Within r²SCAN, LaVO4 [P21/c] (at 300 K) is found to have an ω at 50% κph accumulation of 55 1/cm and an ω at 90% κph accumulation of 315 1/cm.
monoclinic LaSe₂ (lanthanum selenide) [No. 14] was studied in HSE06 + spin-orbit coupling, where its intrinsic conductivity per unit relaxation time (σ/τ) along the best-conducting principal axis at T = 600 K equals 0.024 ×10¹⁸ per Ω m s, its intrinsic conductivity per unit relaxation time (σ/τ) along the best-conducting principal axis at T = 900 K equals 0.34 ×10¹⁸ per Ω m s, its second-highest principal conductivity over scattering time at 600 K without doping equals 0.016 ×10¹⁸ per Ω m s, its second-highest principal conductivity over scattering time at 900 K without doping equals 0.23 ×10¹⁸ per Ω m s, its σ/τ (no doping, third principal direction, T = 600 K) equals 0.0042 ×10¹⁸ per Ω m s and its σ/τ (no doping, third principal direction, T = 900 K) equals 0.059 ×10¹⁸ per Ω m s.
In experiments on RhTe (P63/mmc), the volume is 19.51 Å³/atom (diffraction). RhTe [P63/mmc] was studied in r²SCAN, where its mean atomic volume equals 20.0 Å3/atom.
Within r2SCAN+U and HSE06, rhombohedral FeTa₃(PO₄)₆ [No. 146] is found to have an electronic contribution to the dielectric constant of 2.97, an ε0 − ε∞ of 6.64, an index of refraction (n) of 1.72, a birefringence of 0.027, a sub-gap reflectivity R of 0.071 and an electronic contribution to the polarizability of 45.4 Å³ per formula unit.
PdN2F3 [C2/m] was studied in r2SCAN+rVV10 and HSE06, where its highest polar longitudinal optical phonon frequency equals 2406 1/cm.
tetragonal NdZnAsO [No. 129] was studied in r²SCAN (remark: without LO-TO splitting), where its highest phonon wavenumber at q = 0 (without LO–TO splitting) equals 482 1/cm.
Electrons in LiTa3O8 [C2/c] was studied in HSE06 + spin-orbit coupling, where its highest power factor normalised by the relaxation time at 300 K equals 10 ×10¹⁰ W/(m K² s), its highest power factor normalised by the relaxation time at 600 K equals 21 ×10¹⁰ W/(m K² s) and its highest power factor normalised by the relaxation time at 900 K equals 27 ×10¹⁰ W/(m K² s).
Within r²SCAN, columbite MgNb₂O₆ (for T = 600 K) is found to have an ω at 50% κph accumulation of 76 1/cm and an ω at 90% κph accumulation of 258 1/cm.
huntite-type NdAl₃(BO₃)₄ (for T = 300 K) was studied in r²SCAN, where its lattice component of thermal conductivity (κl) equals 10 W/m·K, its isotopically pure lattice thermal conductivity equals 10 W/m·K, its phonon thermal conductivity for a grain size of 100 nm equals 7.5 W/m·K, its lattice heat diffusivity equals 3.8 mm²/s, its isochoric volumetric heat capacity equals 2.65 MJ/(m³ K) and its mode-heat-capacity-weighted average anharmonic linewidth as a percentage of frequency equals 1.0.
Within r2SCAN+U, monoclinic ZnNiP₄O₁₂ [No. 15] (for T = 300 K) is found to have a frequency ω at which the normalized cumulative κL of 100 nm grains reaches 50% of 64 1/cm and a frequency ω at which the normalized cumulative κL of 100 nm grains reaches 90% of 239 1/cm.
Within r2SCAN+rVV10, Ba3PtS2 [Immm] is found to have a frequency of the highest phonon mode of 242 1/cm, a highest zone-center longitudinal optical phonon frequency of 242 1/cm, an average phonon wavenumber of 112 1/cm, a θD (from mean phonon frequency) of 215 K, a max. phononic bandgap width of 29 1/cm and an energy of zero-point lattice vibrations of 20.8 meV/atom.
Within r²SCAN, monoclinic Cu₂HgSiSe₃S [No. 8] (for T = 300 K) is found to have a κL along a in a single 100 nm grain of 0.88 W/m·K, a b-axis κph within one 100 nm crystallite of 0.86 W/m·K and an intragranular κ_lat along the c axis (grain size 100 nm) of 0.75 W/m·K.